{"formula": "triclinic BiReO4(OH)2", "sg": "#1", "xc": "r²SCAN shifted to the HSE06 gap with spin–orbit coupling", "static index of refraction (electronic only)": 2.28, "electronic contribution to the dielectric constant": 5.18, "n at 589 nm": 2.41, "zero-frequency electronic birefringence Δn(0)": 0.246, "birefringence at 589 nm": 0.298, "constringence": 12}
{"formula": "YAg2InO4", "sg": "P-3m1", "xc": "r²SCAN shifted to the HSE06 gap", "static index of refraction (electronic only)": 2.11, "electronic contribution to the dielectric constant": 4.44, "n at 589 nm": 2.18, "zero-frequency electronic birefringence Δn(0)": 0.078, "birefringence at 589 nm": 0.101, "direct-transition absorption onset at α = 1 × 10⁴ cm⁻¹ [eV]": 3.54}
{"formula": "tetragonal AgInGeSe4", "sg": "#82", "xc": "r²SCAN+rVV10 shifted to the HSE06 gap", "static index of refraction (electronic only)": 2.77, "electronic contribution to the dielectric constant": 7.68, "n at 589 nm": 3.19, "zero-frequency electronic birefringence Δn(0)": 0.040, "birefringence at 589 nm": 0.049, "direct-transition absorption onset at α = 1 × 10⁴ cm⁻¹ [eV]": 1.92}
{"formula": "monoclinic strontium copper chromium selenide SrCuCrSe3", "sg": "#11", "xc": "r²SCAN shifted to the HSE06 gap", "static index of refraction (electronic only)": 2.91, "electronic contribution to the dielectric constant": 8.45, "n at 589 nm": 3.46, "zero-frequency electronic birefringence Δn(0)": 0.266, "birefringence at 589 nm": 0.412, "direct-transition absorption onset at α = 1 × 10⁴ cm⁻¹ [eV]": 1.17}
{"formula": "orthorhombic cesium rubidium palladium bromide CsRbPdBr4", "sg": "#47", "xc": "r²SCAN+rVV10 shifted to the HSE06 gap", "static index of refraction (electronic only)": 1.78, "electronic contribution to the dielectric constant": 3.17, "n at 589 nm": 1.84, "zero-frequency electronic birefringence Δn(0)": 0.229, "birefringence at 589 nm": 0.285, "direct-transition absorption onset at α = 1 × 10⁴ cm⁻¹ [eV]": 3.56}
{"formula": "monoclinic Rb2InP2S7", "sg": "#12", "xc": "r²SCAN+rVV10 shifted to the HSE06 gap", "static index of refraction (electronic only)": 2.11, "electronic contribution to the dielectric constant": 4.46, "n at 589 nm": 2.20, "zero-frequency electronic birefringence Δn(0)": 0.151, "birefringence at 589 nm": 0.174, "constringence": 18}
{"formula": "tetragonal ordered BaHf0.5Ti0.5O3", "sg": "#99", "xc": "r²SCAN shifted to the HSE06 gap", "static index of refraction (electronic only)": 2.10, "electronic contribution to the dielectric constant": 4.41, "n at 589 nm": 2.15, "zero-frequency electronic birefringence Δn(0)": 0.019, "birefringence at 589 nm": 0.025, "constringence": 31}
{"formula": "O1-NiO2", "sg": "#164", "xc": "r²SCAN+U+rVV10 shifted to the HSE06 gap", "static index of refraction (electronic only)": 2.98, "electronic contribution to the dielectric constant": 8.89, "n at 589 nm": 3.38, "zero-frequency electronic birefringence Δn(0)": 0.666, "birefringence at 589 nm": 0.822, "direct-transition absorption onset at α = 1 × 10⁴ cm⁻¹ [eV]": 2.73}
{"formula": "tetragonal thallium barium niobium oxide TlBa2Nb3O10", "sg": "#123", "xc": "r²SCAN shifted to the HSE06 gap", "static index of refraction (electronic only)": 2.14, "electronic contribution to the dielectric constant": 4.58, "n at 589 nm": 2.21, "zero-frequency electronic birefringence Δn(0)": 0.026, "birefringence at 589 nm": 0.016, "constringence": 24}
{"formula": "Cs3Li2UCl9", "sg": "P-3m1", "xc": "r²SCAN+U shifted to the HSE06 gap", "static index of refraction (electronic only)": 1.68, "electronic contribution to the dielectric constant": 2.81, "n at 589 nm": 1.70, "zero-frequency electronic birefringence Δn(0)": 0.002, "birefringence at 589 nm": 0.002, "constringence": 41}
{"formula": "monoclinic C5H8AgBrN2", "sg": "#15", "xc": "r²SCAN+rVV10 shifted to the HSE06 gap", "static index of refraction (electronic only)": 1.75, "electronic contribution to the dielectric constant": 3.05, "n at 589 nm": 1.78, "zero-frequency electronic birefringence Δn(0)": 0.080, "birefringence at 589 nm": 0.081, "constringence": 31}
{"formula": "trigonal zinc chromium plutonium oxide ZnCrPuO6", "sg": "#163", "xc": "r²SCAN shifted to the HSE06 gap", "static index of refraction (electronic only)": 2.80, "electronic contribution to the dielectric constant": 7.81, "n at 589 nm": 2.77, "zero-frequency electronic birefringence Δn(0)": 0.600, "birefringence at 589 nm": 0.759, "direct-transition absorption onset at α = 1 × 10⁴ cm⁻¹ [eV]": 1.78}
{"formula": "cubic rubidium lithium dysprosium bromide Rb2LiDyBr6", "sg": "#225", "xc": "r²SCAN+rVV10 shifted to the HSE06 gap", "remark": "4f levels left out", "static index of refraction (electronic only)": 1.78, "electronic contribution to the dielectric constant": 3.18, "n at 589 nm": 1.82, "constringence": 32, "direct-transition absorption onset at α = 1 × 10⁴ cm⁻¹ [eV]": 5.52, "calculated absorption edge offset above Eg [eV]": 0.16}
{"formula": "tetragonal zinc osmium oxide ZnOs2O6", "sg": "#136", "xc": "r²SCAN shifted to the HSE06 gap", "static index of refraction (electronic only)": 3.40, "electronic contribution to the dielectric constant": 11.6, "n at 589 nm": 4.42, "zero-frequency electronic birefringence Δn(0)": 0.106, "birefringence at 589 nm": 1.363, "direct-transition absorption onset at α = 1 × 10⁴ cm⁻¹ [eV]": 1.48}
{"formula": "spinel CdCr2O4", "sg": "Fd-3m", "experimental value": "electronic permittivity 4.6 (cubic spinel, single crystal, infrared reflectivity fit)", "xc": "r²SCAN+U shifted to the HSE06 gap", "static index of refraction (electronic only)": 2.09, "electronic contribution to the dielectric constant": 4.36, "n at 589 nm": 2.14, "constringence": 27, "direct-transition absorption onset at α = 1 × 10⁴ cm⁻¹ [eV]": 4.12, "calculated absorption edge offset above Eg [eV]": 0.31}
{"formula": "adamite (Zn2(AsO4)(OH))", "experimental value": "refractive index 1.742 (adamite, at 589 nm, biaxial crystal), size of the birefringence 0.049 (adamite, at 589 nm)", "xc": "r²SCAN shifted to the HSE06 gap", "static index of refraction (electronic only)": 1.72, "electronic contribution to the dielectric constant": 2.96, "n at 589 nm": 1.74, "zero-frequency electronic birefringence Δn(0)": 0.022, "birefringence at 589 nm": 0.025, "constringence": 47}
{"formula": "triclinic aluminum titanium oxide AlTiO3", "sg": "#1", "xc": "r²SCAN+U shifted to the HSE06 gap", "static index of refraction (electronic only)": 2.10, "electronic contribution to the dielectric constant": 4.43, "n at 589 nm": 2.29, "zero-frequency electronic birefringence Δn(0)": 0.278, "birefringence at 589 nm": 0.565, "direct-transition absorption onset at α = 1 × 10⁴ cm⁻¹ [eV]": 2.36}
{"formula": "triclinic C12H20Cl2PdS2", "sg": "#2", "xc": "r²SCAN+rVV10 shifted to the HSE06 gap", "static index of refraction (electronic only)": 1.81, "electronic contribution to the dielectric constant": 3.28, "n at 589 nm": 1.85, "zero-frequency electronic birefringence Δn(0)": 0.138, "birefringence at 589 nm": 0.162, "constringence": 28}
{"formula": "C16H16N4O6S2", "sg": "P-1", "xc": "r²SCAN+rVV10 shifted to the HSE06 gap", "static index of refraction (electronic only)": 1.78, "electronic contribution to the dielectric constant": 3.19, "n at 589 nm": 1.84, "zero-frequency electronic birefringence Δn(0)": 0.212, "birefringence at 589 nm": 0.252, "constringence": 19}
{"formula": "C11H10F2O2", "sg": "P-1", "xc": "r²SCAN+rVV10 shifted to the HSE06 gap", "static index of refraction (electronic only)": 1.80, "electronic contribution to the dielectric constant": 3.25, "n at 589 nm": 1.91, "zero-frequency electronic birefringence Δn(0)": 0.586, "birefringence at 589 nm": 0.766, "direct-transition absorption onset at α = 1 × 10⁴ cm⁻¹ [eV]": 3.36}
{"formula": "monoclinic titanium vanadium chloride Ti2VCl6", "sg": "#12", "xc": "r²SCAN+U+rVV10 shifted to the HSE06 gap", "static index of refraction (electronic only)": 1.90, "electronic contribution to the dielectric constant": 3.63, "n at 589 nm": 1.97, "zero-frequency electronic birefringence Δn(0)": 0.132, "birefringence at 589 nm": 0.204, "constringence": 11}
{"formula": "tetragonal Yb(BH4)2", "sg": "#84", "xc": "r²SCAN shifted to the HSE06 gap with spin–orbit coupling", "static index of refraction (electronic only)": 1.83, "electronic contribution to the dielectric constant": 3.33, "n at 589 nm": 1.92, "zero-frequency electronic birefringence Δn(0)": 0.041, "birefringence at 589 nm": 0.056, "constringence": 8.5}
{"formula": "rhombohedral KZnP3O9", "sg": "#146", "xc": "r²SCAN shifted to the HSE06 gap", "static index of refraction (electronic only)": 1.52, "electronic contribution to the dielectric constant": 2.31, "n at 589 nm": 1.53, "zero-frequency electronic birefringence Δn(0)": 0.017, "birefringence at 589 nm": 0.018, "constringence": 81}
{"formula": "monoclinic NaAlP2O7", "sg": "#14", "xc": "r²SCAN shifted to the HSE06 gap", "static index of refraction (electronic only)": 1.59, "electronic contribution to the dielectric constant": 2.53, "n at 589 nm": 1.60, "zero-frequency electronic birefringence Δn(0)": 0.015, "birefringence at 589 nm": 0.015, "constringence": 91}
{"formula": "monoclinic barium sulfide Ba2S3", "sg": "#8", "xc": "r²SCAN+rVV10 shifted to the HSE06 gap", "static index of refraction (electronic only)": 2.18, "electronic contribution to the dielectric constant": 4.74, "n at 589 nm": 2.30, "zero-frequency electronic birefringence Δn(0)": 0.277, "birefringence at 589 nm": 0.382, "constringence": 12}
{"formula": "hexagonal Pb5(PO4)3Br", "sg": "#176", "xc": "r²SCAN shifted to the HSE06 gap with spin–orbit coupling", "static index of refraction (electronic only)": 2.07, "electronic contribution to the dielectric constant": 4.28, "n at 589 nm": 2.13, "zero-frequency electronic birefringence Δn(0)": 0.009, "birefringence at 589 nm": 0.011, "constringence": 24}
{"formula": "orthorhombic rubidium sodium molybdenum fluoride RbNa2MoF6", "sg": "#58", "xc": "r²SCAN+U shifted to the HSE06 gap", "static index of refraction (electronic only)": 1.47, "electronic contribution to the dielectric constant": 2.16, "n at 589 nm": 1.48, "zero-frequency electronic birefringence Δn(0)": 0.011, "birefringence at 589 nm": 0.012, "constringence": 64}
{"formula": "BiCu2O2(PO4)", "sg": "Pnma", "xc": "r²SCAN shifted to the HSE06 gap", "static index of refraction (electronic only)": 2.01, "electronic contribution to the dielectric constant": 4.06, "n at 589 nm": 2.07, "zero-frequency electronic birefringence Δn(0)": 0.156, "birefringence at 589 nm": 0.190, "constringence": 22}
{"formula": "monoclinic lithium rhenium hydride Li2ReH9", "sg": "#8", "xc": "r²SCAN shifted to the HSE06 gap", "static index of refraction (electronic only)": 1.86, "electronic contribution to the dielectric constant": 3.45, "n at 589 nm": 1.89, "zero-frequency electronic birefringence Δn(0)": 0.033, "birefringence at 589 nm": 0.036, "constringence": 38}
{"formula": "monoclinic C18H14ClF3O2", "sg": "#4", "xc": "r²SCAN+rVV10 shifted to the HSE06 gap", "static index of refraction (electronic only)": 1.70, "electronic contribution to the dielectric constant": 2.90, "n at 589 nm": 1.74, "zero-frequency electronic birefringence Δn(0)": 0.241, "birefringence at 589 nm": 0.274, "constringence": 27}
{"formula": "monoclinic BaCF", "sg": "#12", "xc": "r²SCAN shifted to the HSE06 gap", "static index of refraction (electronic only)": 1.70, "electronic contribution to the dielectric constant": 2.87, "n at 589 nm": 1.72, "zero-frequency electronic birefringence Δn(0)": 0.134, "birefringence at 589 nm": 0.150, "constringence": 37}
{"formula": "half-Heusler YNiBi", "sg": "F-43m", "xc": "r²SCAN shifted to the HSE06 gap", "static index of refraction (electronic only)": 4.20, "electronic contribution to the dielectric constant": 17.6, "n at 589 nm": 4.81, "direct-transition absorption onset at α = 1 × 10⁴ cm⁻¹ [eV]": 1.19, "calculated absorption edge offset above Eg [eV]": 0.88, "direct-transition absorption onset at α = 10 × 10⁴ cm⁻¹ [eV]": 1.39}